Simulation summary

[HSE06] AlGa2InO6 [Pna21]: calculated least direct gap = 4.20 eV, calculated band gap with spin-orbit coupling = 4.20 eV, density = 5.88 g/cm³, energy above competing phases = 46 meV/atom
[r2SCANh] AgInSe2O8 [C2/m]: calculated least direct gap = 2.76 eV, calculated band gap with spin-orbit coupling = 2.54 eV, density = 4.83 g/cm³, energy above competing phases = 2 meV/atom
[HSE06] MgGaAlO4 [P4122]: calculated least direct gap = 5.58 eV, calculated band gap with spin-orbit coupling = 5.57 eV
[HSE06] pseudobrookite ferric titanate: calculated least direct gap = 3.56 eV, density = 4.39 g/cm³, energy above competing phases = 16 meV/atom; vs experiment: density = 4.36 g/cm³ (pseudobrookite); Fe2TiO5 (alloy, Cmcm): smallest direct gap = 2.16 eV (diffuse reflectance)